First-principles data

CrFe5Ni6 (C2/m), neutral Ni-on-Fe antisite (next to 4 Fe and 8 Ni), 24-atom cell, from the pure elements by GGA-PBEsol (remark: doubtful) → formation energy 0.06 eV
rubidium copper trichloride (100) (I4/mcm), 3.5 Å thick layer by PBEsol+DMFT → largest lasting moment of a d shell in the paramagnet 0.051 μB, largest instantaneous moment of a d shell 0.485 μB, mass enhancement of the quasiparticles 1.030
indium monobismuthide (P4/nmm) by rVV10 → volume 32.1 Å³/atom; vs measured: volume 29.88 Å³/atom (diffraction)
Ga₂MoSbO₈ (Cmmm) by GGA-PBEsol (remark: not the ground state; doubtful: two programs disagree under PBEsol) → density of states within about 0.4 eV of the Fermi level 0.158 states/eV per atom, spin polarisation near the Fermi level 3.39 %, largest spin moment on one atom 0.076 μB
Rh2AgGa2 (P4/mbm), (100) surface, 14.2 Å film by HSEsol → work function 4.42 eV
YCu2Al3 (P6/mmm), Zn substituting for Al, 1 in 18 by r²SCAN → substitution energy -0.01 eV
InPt₂ScSr (I4̄m2), Nb atom occupying a Sc lattice site, 1 out of 5 by r2SCAN+D3(BJ)-ATM → substitution energy 1.88 eV
Mg5Ta3N8 (R-3m) by AM05 → density of states within about 0.4 eV of the Fermi level 0.152 states/eV per atom
Sr2PtAl (R3m), neutral Al vacancy, 28-atom cell, from the pure elements by PET-OMat-S (machine-learned potential) → formation energy 1.05 eV
ZnCaGe (P31m) by GGA-PBEsol → density of states within about 0.4 eV of the Fermi level 0.156 states/eV per atom
CuLaP (Cmcm) by r²SCAN → volume 20.0 Å³/atom
W₃Ta₂S₉Se (R3m), neutral vacancy on the W sublattice (site 3 of 3), 45-atom supercell, elemental reference states by rVV10 → formation energy 4.74 eV
ZnIr₂V (110) (P4/mmm), 5.9 Å thick layer by r2SCAN+SOC (remark: doubtful) → density of states within about 0.2 eV of the Fermi level 0.887 states/eV per atom
Bi₃Co₂MnS₆ (C2/m) by PET-OMat-S (machine-learned potential) → volume 20.5 Å³/atom
HfY₄C₄N (I4/m) by GAM → formation energy 0.12 eV/atom
Ti₂HfGe₂ (101) (P4/mbm), 12.2 Å thick layer by r2SCAN+SOC → density of states within about 0.2 eV of the Fermi level 0.783 states/eV per atom
Co₂CuSrF₈ (010) (Cmmm), 10.8 Å thick layer by LDA (VWN) → theoretical band gap 0.00 eV
HgMnF6 (R-3), neutral H interstitial, 32-atom cell, from the pure elements by LDA (remark: doubtful: it includes the strain energy of another functional's geometry) → formation energy -0.89 eV
Al₃Y₉N₂ (P3̄m1), neutral Al-on-Y antisite (13-fold site), periodic cell with 28 atoms by r²SCAN → density of states within about 0.4 eV of the Fermi level 0.617 states/eV per atom
B₆P₂AsSb₃ (P3m1), neutral vacancy on the Sb sublattice (site 2 of 3), 48-atom supercell, elemental reference states by r2SCAN+rVV10 → formation energy 4.51 eV
6R-tantalum disulphide (R3m), Sb atom occupying a S lattice site (site 1 of 4), 1 out of 16 by PBEsol+D3(BJ) (remark: doubtful: the cells may differ in a second way, such as a distortion that only some of them made, so their differences needn't come from the stated change) → density of states within about 0.4 eV of the Fermi level 0.493 states/eV per atom
ordered Mg₀.₅Cd₀.₂₅Zn₀.₂₅O (Cm) by r²SCAN → volume 12.9 Å³/atom
Ga₂GeO₅ (Pnnm), Cd atom occupying a Ga lattice site (6-fold site), 1 out of 8 by r²SCAN (remark: doubtful) → net spin moment of the cell 0.500 μB, largest spin moment on one atom 0.131 μB
Ga₂InP₃ (C2), neutral In self-interstitial, 36-atom supercell, elemental reference states by GGA-PBEsol → formation energy 3.64 eV
Zn₂Pd₅Si (100) (Pbam), 5.4 Å thick layer by GGA-PBEsol → density of states within about 0.2 eV of the Fermi level 0.416 states/eV per atom
Ba2Pt4InSn (P-3m1), (10-10) surface, 12.0 Å film by r2SCAN+SOC → work function 3.52 eV
InHf₄MgN₂ (P6̄m2), neutral vacancy on the N sublattice, periodic cell with 32 atoms by LDA → density of states within about 0.4 eV of the Fermi level 0.537 states/eV per atom
GaNb₃C (Cmcm) by r²SCAN → lattice constant a 3.290 Å, lattice constant b 10.73 Å, lattice constant c 8.423 Å
Hf₃Sc₂N₄ (101̄1) (P3̄m1), 8.1 Å thick layer by PET-OMAD-S (machine-learned potential) → surface energy 2.27 J/m2
rhombohedral lanthanum aluminium oxide (R3̄c) by HSE → theoretical widest gap near the Fermi level 5.460 eV, theoretical gap between filled and empty levels 5.460 eV; vs measured: band gap 5.6 eV (single crystal, optical measurement)
ordered In₀.₆₂₅Ga₀.₃₇₅N (Pm) by HSE → theoretical widest gap near the Fermi level 1.276 eV, theoretical gap between filled and empty levels 1.276 eV
Pt₂MnSe₆, two-dimensional crystal by HISS → ionization energy 6.01 eV